Computed values

HSE06 run on Cd3HgSeTe3 in Cm, (010) surface, 11.3 Å film finished: calculated Eg (direct) = 1.652 eV
r2SCAN run on Hf2Ir5Pt in Pbam, neutral hydrogen in an interstitial position (H_{i}), 32 atoms per supercell finished: maximum atomic displacement in the host lattice = 0.040 Å
PET-OMat-S (machine-learned potential) run on CaFe3O4 in Pm-3m finished: polycrystalline shear modulus in the Voigt-Reuss-Hill approximation = 35.79 GPa, VRH-averaged elastic modulus E = 98.13 GPa, maximum phonon frequency at Γ (simulation cell) = 500.4 cm-1, Hill-averaged Poisson ratio = 0.371, longitudinal sound velocity vl (polycrystalline) = 5.975 km/s, polycrystalline transverse sound velocity = 2.708 km/s
HSE06 run on Ta2Nb5, slab model of the (0001) surface, around 13 Å thick, {111} surface in the parent cubic setting, substitutional Mo on the outermost Ta sites finished: calculated E_gap = 0.00 eV
HSE06 run on (100)-oriented Pu2Ni2Sn surface in P4/mbm, t_film = 7.0 Å (remark: not the ground state) finished: calculated E_gap = 0.00 eV
PBEsol run on (11-20)-oriented RuCoCu2Al6 surface in P3m1, t_film = 8.2 Å finished: workfunction = 4.63 eV
r²SCAN+D3(BJ) run on MoReS2Te2 in P3m1, rhenium-site bismuth (BiRe) (site 1 of 2), sublattice concentration 1/6 finished: lattice parameter a = 3.416 Å, cell parameter along the c axis = 26.16 Å, average of the 3 shortest interatomic distances from the doping site = 2.668 Å, relative change in volume per atom = 4.498 %
mTASK run on Nb2Mo2O11 in R-3m finished: calculated Eg (direct) = 3.334 eV
PBEsol run on (100)-oriented Pt2NiCu3 surface in C2/m, t_film = 11.7 Å finished: workfunction = 4.95 eV
PBEsol run on CoRhF6 in R-3 finished: frequency of the lowest Γ-point optical mode (negative values denote imaginary frequencies) = 136.5 cm-1
HSE06 run on (100)-oriented Ir3Cu4Al3 surface in P2/m, t_film = 22.5 Å (remark: doubtful: it includes the strain energy of another functional's geometry) finished: γ_surf = 1.89 J/m²
r²SCAN+rVV10 run on Ti5Cu3 in Im-3m (remark: doubtful: the average over energy may be far from the value at the Fermi level itself, and can even change the other way) finished: average DOS within approximately ±0.4 eV of the Fermi level = 1.495 states/eV per atom
r2SCAN run on ordered W0.75Mo0.25 in P4/mmm finished: average DOS within approximately ±0.4 eV of the Fermi level = 0.453 states/eV per atom
PBEsol run on VPd3Cu2, slab model of the (101) surface, ~13 Å slab cut parallel to {301} of the tetragonal parent structure, with Ag occupying the outermost Cu sites finished: workfunction = 4.55 eV
r2SCAN run on Zr3Pd3PtAs4 in Cm finished: mean atomic volume = 20.4 A^3/atom
PET-OMat-S (machine-learned potential) run on Ca4Cu3NiSi8 in C2/m finished: bulk modulus K = 69 GPa
r²SCAN50 run on K2AgSb in Cmcm, Se substituting for Sb, 12.5% Se (remark: doubtful) finished: M_tot per cell = 1 Bohr magnetons
SevenNet-0 (machine-learned potential) run on Ba2TlPCl2 in P-6m2, neutral chlorine-on-phosphorus antisite defect (ClP), 24-atom supercell, referenced to the pure elements finished: defect formation energy = -3.08 eV
HSE06 run on (100)-oriented CsCdInP2 surface in C2/m, t_film = 6.8 Å finished: γ_surf = 0.23 J/m²
PBEsol+D3 run on Cd2HgTe3 in P3m1 finished: calculated HOMO-LUMO energy gap ΔEHL = 0.000 eV
PBEsol run on (11-20)-oriented Ru3Co2Ni surface in P3m1, t_film = 7.9 Å finished: magnetic moment per atom = 0.68 μB/atom
PBEsol run on Pt5GaAs in P4/mmm, arsenic-site germanium (GeAs), sublattice concentration 1/4 finished: average DOS within approximately ±0.4 eV of the Fermi level = 0.279 states/eV per atom
GW (G₀W₀@r²SCAN) run on ordered In0.5Al0.5N in R3m, neutral indium-on-aluminum antisite defect (InAl) (site 1 of 2), 32 atoms per supercell finished: calculated widest band gap in the vicinity of the Fermi level = 1.350 eV, calculated HOMO-LUMO energy gap ΔEHL = 1.350 eV [measured: In0.5Al0.5N (alloy, wurtzite, P63mc): optical gap 2.56 eV (film, sputtered on sapphire, degenerate n-type 10^20-10^21 cm-3, Burstein-Moss shifted)]
HSE06 run on ilmenite-type magnesium titanate finished: enthalpy of formation = -3.10 eV per atom [measured: formation enthalpy -1570 kJ/mol (298 K, Kubaschewski's thermochemical tables)]
mTASK run on HgB2C8N8 in P-3m1, sheet, 2 layers finished: calculated E_gap = 5.71 eV
HSE06 run on (110)-oriented Pt5Ni4Cu surface in P4/mmm, t_film = 7.6 Å finished: magnetic moment per atom = 0.67 μB/atom
r2SCAN run on In2Al4P5As in P3m1, neutral missing aluminum atom (VAl) (site 3 of 4), 48 atoms per supercell finished: average outward breathing displacement of the defect's nearest neighbours = 0.048 Å, maximum atomic displacement in the host lattice = 0.259 Å
SevenNet-0 (machine-learned potential) run on Cd2HgZnTe4 in P-42m, In substituting for Zn, 1 in 4 finished: substitution energy = 0.12 eV
r2SCAN run on Hf2Zr3Sb3 in P63/mcm, Nb substituting for Hf, 1 in 8 finished: substitution energy = 0.30 eV
HSE06 run on (110)-oriented Sc3Ir2Zn surface in P4/mmm, t_film = 6.7 Å (remark: doubtful) finished: average DOS within approximately ±0.2 eV of the Fermi level = 0.564 states/eV per atom
HSE06+D3(BJ) run on HfTi5Te18 in P1 (remark: doubtful: it includes the strain energy of another functional's geometry) finished: enthalpy of formation = -0.57 eV per atom
r²SCAN+D3(BJ) run on Na2LiTlCl6 in R3, neutral Li-on-Tl antisite, 40-atom cell, from the pure elements (remark: doubtful: it includes the strain energy of another functional's geometry) finished: defect formation energy = 1.10 eV